First-principles data

Q: What does DFT (PBE) give for Cu2MnGeS4 (space group Pmn21) (+1.5% shear strain between [001] and [100])?
A: The magnetic moment per atom is 0.62 μ_B/atom.

Task: estimate the DFT (PBE) result for silicon carbide (space group R-3m, #166).
Answer: lattice parameter a 3.097 Å, c lattice constant 16.03 Å, mass per unit volume 3.001 g/cc and mean nearest-neighbour (NN) spacing 1.761 Å
Measurements on SiC (α, P63mc) find a density of 3.19 g/cm³ (ceramic).

Q: What does PET-MAD-S 1.6 (machine-learned potential) give for WSnTe4 (space group P3m1, #156) (remark: doubtful: it includes the strain energy of another functional's geometry)?
A: The E_f is 0.06 eV atom⁻¹.

Q: What does optB86b-vdW give for CuSnP2 (space group I-42d)?
A: The DOS within ~0.2 eV of E_F is 0.489 states/eV per atom.

Task: estimate the AM05 result for aluminum chloride (space group R-3c, #167).
Answer: C33 102.1 GPa and C44 40.42 GPa

Task: estimate the PBE+D3(BJ) result for montroydite (mercuric oxide).
Answer: orientationally averaged effective hole mass (harmonic average) 1.276 m_e

Task: estimate the r2SCAN meta-GGA result for a 2D sheet of Sn2GeMgO4 (remark: without LO-TO splitting).
Answer: highest optical phonon frequency at Γ 618 cm⁻¹

Task: estimate the PW91 result for HgZnS2 (space group P3m1, #156) (with the lattice vectors of CdZnS2).
Answer: calculated energy band gap 0.36 eV

Task: estimate the DFT (PBE) result for Al2InGaO6 (space group R3, #146) ((0001) biaxial strain, ε = -1%).
Answer: effective mass of electrons 0.30 m_e

Task: estimate the PET-OMat-S (machine-learned potential) result for MgZnF4 (space group I4_1/amd, #141).
Answer: atomic volume 10.7 Å3/atom

Task: estimate the PET-MAD-S 1.6 (machine-learned potential) result for cubic cesium germanium iodide.
Answer: atomic volume 42.0 Å3/atom
Experimentally, CsGeI3 (R3m) has a volume of 42.79 Å³/atom (293 K, diffraction).

Task: estimate the PBE+D3 result for HgBa2Ca2Cu3O8 (space group P4/mmm) (+1% biaxial strain in the (001) plane) (remark: doubtful: the average over energy may be far from the value at the Fermi level itself, and can even change the other way).
Answer: DOS within ~0.4 eV of E_F 0.151 states/eV per atom

Q: What does PET-OMat-S (machine-learned potential) give for GaGeSbTe4 (space group I-4m2, #119) (remark: without LO-TO splitting)?
A: The highest optical phonon frequency at Γ is 135 cm⁻¹.

Task: estimate the DFT (PBE) result for hcp copper (uniaxial strain ε = +2% along [11-20]).
Answer: c lattice constant 4.182 Å, mass per unit volume 8.732 g/cc, mean nearest-neighbour (NN) spacing 2.564 Å, shortest Cu–X distance (X in the first shell) 2.564 Å, maximum first-shell Cu–neighbour separation r_max 2.622 Å and average strain perpendicular to the loading direction -0.668 %
In the lab, unstrained Cu (Fm-3m) shows a density of 8960 kg/m³ (at STP).

Q: What does DFT (PBE) give for IrWO5 (space group Amm2) (+1.6% biaxial strain in the (001) plane)?
A: The maximum first-shell W–neighbour separation r_max is 2.043 Å and the strain perpendicular to the (001) plane is -0.580 %.

Task: estimate the DFT (PBEsol) result for Ga2AlPAs2 (space group I-4m2, #119) ((100) biaxial strain, ε = -2.4%).
Answer: atomic volume 21.2 Å3/atom